According to r2SCAN, a (100) slab of HfTi2 (t_film ≈ 7 Å, surface ∥ parent {111}_cubic) has a mean density of states in a window of roughly ±0.2 eV centred on EF of 1.663 states/eV per atom. At the PBEsol level, a (0 1 0)-oriented surface of ordered ThSi0.5Ge0.5 in Pmc21 (11.7 Å thick film) shows a mean density of states in a window of roughly ±0.2 eV centred on EF of 0.908 states/eV per atom. At the MACE-MPA-0 (machine-learned potential) level, ordered Ta0.75Nb0.25Cr2 in P3m1 shows a Voigt–Reuss–Hill shear modulus of 75.54 GPa, an E_VRH of 203.0 GPa, a maximum zone-centre vibrational frequency of the computational cell of 260.5 cm^-1, a mixing energy relative to TaCr2 and NbCr2 in the P63/mmc structure of 1.821 meV per atom, a Poisson's ratio (Hill) of 0.344 and a longitudinal acoustic velocity (polycrystalline average) of 5.524 km/s. According to LAK, CaGa2Sb2 in R-3m has a mean density of states in a window of roughly ±0.4 eV centred on EF of 0.045 states/eV per atom. According to vdW-DF-cx, the (100) surface of LiAgSe in P21 (4.1 Å film) has an E_vac − E_CBM of 2.6 eV. According to PBEsol, a neutral Zn-on-Ga antisite in InGaZnO4 in R3m (28-atom cell, from the pure elements) has a formation energy of 2.6 eV. At the rev-vdW-DF2 level, ScGeSbTe4 in R3m shows a unit-cell parameter a of 4.189 Å, a cell length c of 41.15 Å, a ρ of 5.974 g/cc, a mean NN distance of 2.931 Å and an average interlayer spacing of 13.72 Å. At the PBEsol level, wurtz-stannite Li2CdSnS4 shows a static relative permittivity of 8. At the PET-OMat-S+D3(BJ) (machine-learned potential) level, Sc3In2AlN6 in P2/m shows a B0 of 194 GPa. At the r2SCAN level, a neutral vacant Y site in YB6 in Pm-3m (28-atom host supercell, Y-rich regime) shows a formation energy of 3.0 eV. At the PBE level, the (100) surface of TaAs in I41md (3.5 Å film) shows an ionization potential (IP) of 4.9 eV. At the PBEsol level, the (110) surface of Lu2Si2O7 in C2/m (10.6 Å film) shows an ionization potential (IP) of 6.7 eV. According to PBE, CdSb-type ZnSb (remark: doubtful: it includes the strain energy of another functional's geometry) has an enthalpy of formation of 0.0 eV per atom. As measured, it has a formation enthalpy of -3.5 kcal/mol (298 K). At the HSE06@PBE level, PdSeO3 in P21/m shows a calculated bandgap of 2.5 eV. In the lab, PdSeO3 (P21/m) shows an optical gap of 2.71 eV (nanostructure, 2 layers, UV-vis absorption). At the PBE level, a (1 1 0)-oriented surface of TiVGe2Si2 in F222 (6.3 Å thick film) shows a work function φ of 4.6 eV. At the PBEsol level, a (0 1 0)-oriented surface of FeB-type TiSi in Pnma (7.2 Å thick film) shows a DOS(EF) of 0.601 states/eV per atom.